Within GGA-PBEsol, LaMnSbO6 in P312 ((0001) plane strained biaxially by +1%) is found to have a V/N of 13.2 Å3/atom.
Within PET-OMAD-S+D3(BJ) (machine-learned potential), C7H9NO2S in P1 (remark: without LO-TO splitting) is found to have a highest optical phonon frequency at Γ of 3358 cm-1.
Within GGA-PBEsol, Ca2CoO3 in Immm is found to have a V/N of 11.9 Å3/atom. In experiments on Ca2CoO3 (Cm), the volume is 19.71 Å³/atom (diffraction).
NaLiGeTeO6 in R3 ((0001) plane strained biaxially by +1%) was studied in HSE, where its calculated minimum direct band gap equals 5.207 eV, its hole conductivity effective mass (directional harmonic mean) equals 4.580 mₑ, its E_strain equals 2.335 meV/atom and its ⟨σ∥⟩ (tension positive) equals 3.428 GPa.
Ti5Cu4Pt in P4/mmm was studied in GGA-PBEsol, where its V/N equals 14.3 Å3/atom.
Within PET-MAD-S 1.6 (machine-learned potential), In5P3As2 in C2 is found to have a G_VRH of 27.49 GPa, an E_Hill of 71.69 GPa, a Poisson's ratio (Voigt–Reuss–Hill average) of 0.304, a Vickers hardness (empirical model) of 4.150 GPa, a polycrystalline longitudinal sound velocity of 4.388 km s⁻¹ and a transverse wave speed cT in a polycrystalline solid of 2.329 km s⁻¹.
Co4PdNi in P-6m2 was studied in r²SCAN, where its transverse wave speed cT in a polycrystalline solid equals 3.219 km s⁻¹ and its Debye temperature from elastic constants equals 473.7 K.
BaCaTi2O6 in Amm2 was studied in vdW-DF-C09, where its calculated minimum direct band gap equals 2.391 eV.
Within GGA-PBEsol, Pb3SnZnTe5 in R3m is found to have a V/N of 30.6 Å3/atom.
Co3Cu5 in P4mm was studied in BLYP, where its DOS within ~0.2 eV of EF equals 0.735 states/eV per atom, its spin polarisation in the vicinity of the Fermi level equals -57.49 % and its highest spin moment of any atom equals 1.587 μ_B.
Within PET-MAD-S 1.6 (machine-learned potential), Rb2PtF5 in P4/mmm is found to have a bulk elastic modulus of 27 GPa.
Within GGA-PBEsol, NbMo in Pm-3m (remark: without LO-TO splitting) is found to have a highest optical phonon frequency at Γ of 258 cm-1.